DFT (PBEsol) predicts that Fe1 Mn1 Si2 Y1 (space group F222) (pressurized to 6 GPa) has an a-axis lattice constant of 5.364 angstrom, a b lattice parameter of 9.875 angstrom, a unit-cell parameter c of 16.18 angstrom, a volumetric mass density of 5.948 g cm⁻³, a ⟨dNN⟩ of 2.399 angstrom and a minimum first-shell distance around Fe of 2.258 angstrom. mTASK predicts that Br5 Cu1 Li4 (space group R3m) has a direction-averaged hole mass mh (harmonic mean) of 1.641 m₀. DFT (r2SCAN) predicts that Zr2IrNiGe4 (space group Pm) (+1.5% uniaxial strain along [001]) has a density of electronic states g(E) within roughly 0.2 eV on either side of the Fermi level of 0.321 states/eV per atom, a ΔE vs. the undeformed cell of 1.574 meV per atom and a uniaxial normal stress (compression negative) of 1.929 GPa. hybrid DFT (HSE06) predicts that Al1 Cl3 (space group R-3) has a calculated direct gap Eg,dir of 6.879 eV. DFT (LDA) predicts that Mn3Ga (space group Pm-3m) has a cell volume per atom of 11.1 Å³ per atom. DFT (r2SCAN) predicts that O6 Sb2 Sn1 (space group C2/c) ((001)-plane biaxial strain: -0.8%) has an a-axis lattice constant of 17.06 angstrom, a b lattice parameter of 4.813 angstrom, a unit-cell parameter c of 5.547 angstrom, a volumetric mass density of 6.684 g cm⁻³, a ⟨dNN⟩ of 1.973 angstrom and a minimum first-shell distance around O of 1.902 angstrom. r2SCAN+D3(BJ) predicts that ScOI (space group C2/m) (-3% biaxial strain in the (100) plane) has a cell volume per atom of 21.3 Å³ per atom. DFT (PBEsol) predicts that RbMgCuTe2 (space group I-4m2) has a cell volume per atom of 28.9 Å³ per atom. DFT (PBEsol) predicts that N1 Nb2 (space group I41/amd) (using the Mo2N cell parameters) has a density of electronic states g(E) within roughly 0.2 eV on either side of the Fermi level of 0.466 states/eV per atom. rMS-RPBEl predicts that Fe2 Mn1 Ni7 Pd2 (space group Pmm2) ((001)-plane biaxial strain: +3%) has a density of electronic states g(E) within roughly 0.4 eV on either side of the Fermi level of 0.639 states/eV per atom, a spin polarization near the Fermi level of -50.56 % and a maximum site-projected spin moment of 3.662 μ_B. hybrid DFT (HSE06) gives Ag1 Al3 Ga3 Sr1 (space group P4mm) ((100)-plane biaxial strain: -1.5%) a density of electronic states g(E) within roughly 0.2 eV on either side of the Fermi level of 0.234 states/eV per atom, a ΔE vs. the undeformed cell of 3.251 meV per atom and an average in-plane stress (tensile positive) of -1.748 GPa. DFT (PBEsol) gives Co3 Mo3 Nb1 (space group P-6m2) (uniaxial strain ∥ [11-20]: -2.25%, transverse dimensions constant) a calculated VBM–CBM gap of 0.00 eV. MACE-MPA-0 (machine-learned potential) gives Pd4AgGa (space group Cmmm) a cell volume per atom of 15.6 Å³ per atom. PET-OMat-S (machine-learned potential) predicts that Co4PdCu (space group P-6) has a cell volume per atom of 11.8 Å³ per atom. WC gives Co1 Cu1 S2 Y4 (space group Amm2) ((001)-plane biaxial strain: -1.5%) a density of electronic states g(E) within roughly 0.2 eV on either side of the Fermi level of 0.623 states/eV per atom, a ΔE vs. the undeformed cell of 5.824 meV per atom and an average in-plane stress (tensile positive) of -3.163 GPa. PBEsol+DMFT gives Ge3 Ni1 S4 (space group Pmmm) a long-time d-shell moment in the paramagnet (maximum over sites) of 0.576 μ_B, a highest instantaneous on-site magnetic moment of the d electrons of 1.067 μ_B and a mass enhancement m*/m of 2.036. DFT (PBEsol) gives La4Pd5In (space group P4/mmm) a K0 of 84 GPa. hybrid DFT (HSE06) gives ordered Zn1.5Cd0.5GaNO2 (space group P1) (+0.75% [100] uniaxial strain) a calculated direct gap Eg,dir of 2.166 eV. DFT (LDA) predicts that O6 P4 S1 (space group P21/c) (pressurized to 1 GPa) has a direction-averaged hole mass mh (harmonic mean) of 0.861 m₀. DFT (LDA) gives Ni2In-type CaH2 (initial space group P63/mmc) a cell volume per atom of 10.3 Å³ per atom. In the lab, CaH2 (Pnma) shows a volume of 11.98 Å³/atom (diffraction). AK13 predicts that Nb3 S10 V1 (space group Pm) has a direction-averaged hole mass mh (harmonic mean) of 0.562 m₀. MS-PBEl predicts that Na1 O6 Ra2 Re1 (space group Fm-3m) (remark: doubtful) has a direction-averaged hole mass mh (harmonic mean) of 3.604 m₀. SevenNet-0 (machine-learned potential) predicts that Cu6 Mo1 O8 (space group Pm-3) (-2.4% [110] uniaxial strain) has a ΔE vs. the undeformed cell of 0.521 meV per atom and a uniaxial normal stress (compression negative) of -0.678 GPa. hybrid DFT (HSE06) predicts that Cd2 S1 Se2 Zn1 (space group Cmc21) (-1.2% [100] uniaxial strain) has a cell volume per atom of 25.6 Å³ per atom. DFT (PBEsol) predicts that As1 B1 Ga1 P1 (space group R3m) (remark: doubtful) has a static k value of 12.1. DFT (PBEsol) predicts that Co7 Ir2 Ru3 (space group P3m1) has an E_form of 0.10 eV/atom. hybrid DFT (HSE06) predicts that SrPdBr6 (space group R-3) has an a-axis lattice constant of 6.771 angstrom, a unit-cell parameter c of 18.86 angstrom, a volumetric mass density of 4.479 g cm⁻³, a ⟨dNN⟩ of 2.555 angstrom, a minimum first-shell distance around Br of 2.471 angstrom and a d_max from Br to its first coordination shell of 2.471 angstrom. TM gives I4 Li2 Mg1 (space group Cmmm) (remark: doubtful) a direction-averaged hole mass mh (harmonic mean) of 0.697 m₀. r2SCAN+D3(BJ) predicts that MoF6 (space group P-31m) has a calculated direct gap Eg,dir of 4.480 eV. CAM-B3LYP gives Li2TiI6 (space group P-31m) a calculated direct gap Eg,dir of 4.583 eV. PET-OMat-S (machine-learned potential) predicts that Mn2ZnGa (space group I4/mmm) has a cell volume per atom of 13.4 Å³ per atom. DFT (PBEsol) predicts that ordered AmOBr0.5Cl0.5 (space group P4mm) ((100)-plane biaxial strain: +2%) has a cell volume per atom of 18.7 Å³ per atom.